Q: What does an estimate of Ce³⁺'s light (PBEsol ΔSCF and a learned potential's force constants) give for BaSr(CN2)2 (space group P4/nbm)?
A: The Ce(III) luminescence Stokes shift (est.) is 0.43 eV and the estimated FWHM of each of the two Ce³⁺ emission bands at 300 K is 269 meV.

Q: What does an estimate of Ce³⁺'s light (r2SCAN+U ΔSCF and a learned potential's force constants) give for CaLiNaI4 (space group Pnma)?
A: The Ce(III) luminescence Stokes shift (est.) is 0.11 eV and the estimated FWHM of each of the two Ce³⁺ emission bands at 300 K is 126 meV.

Q: What does an estimate of Ce³⁺'s light (r2SCAN+U ΔSCF and a learned potential's force constants) give for MgCaSiO4 olivine?
A: The Ce(III) luminescence Stokes shift (est.) is 0.30 eV and the estimated FWHM of each of the two Ce³⁺ emission bands at 300 K is 236 meV.

Q: What does an estimate of Ce³⁺'s light (r2SCAN+U ΔSCF and a learned potential's force constants) give for BaCsI3 (space group Pnma)?
A: The Ce(III) luminescence Stokes shift (est.) is 0.11 eV and the estimated FWHM of each of the two Ce³⁺ emission bands at 300 K is 128 meV.

Task: estimate the an estimate of Ce³⁺'s light (r2SCAN+U ΔSCF and a learned potential's force constants) result for HfBa4O6 (space group R-3c).
Answer: Ce(III) luminescence Stokes shift (est.) 0.36 eV and estimated FWHM of each of the two Ce³⁺ emission bands at 300 K 246 meV

Task: estimate the an estimate of Ce³⁺'s light (PBEsol ΔSCF and a learned potential's force constants) result for GdBS3 (space group Pna21).
Answer: Ce(III) luminescence Stokes shift (est.) 0.53 eV and estimated FWHM of each of the two Ce³⁺ emission bands at 300 K 282 meV

Q: What does an estimate of Ce³⁺'s light (r2SCAN+U ΔSCF and a learned potential's force constants) give for ScGdRb2O4 (space group P2/c)?
A: The Ce(III) luminescence Stokes shift (est.) is 0.31 eV and the estimated FWHM of each of the two Ce³⁺ emission bands at 300 K is 247 meV.

Task: estimate the an estimate of Ce³⁺'s light (r2SCAN+U ΔSCF and a learned potential's force constants) result for NaBa4Lu2ScH6O6 (space group P4nc).
Answer: Ce(III) luminescence Stokes shift (est.) 0.46 eV and estimated FWHM of each of the two Ce³⁺ emission bands at 300 K 359 meV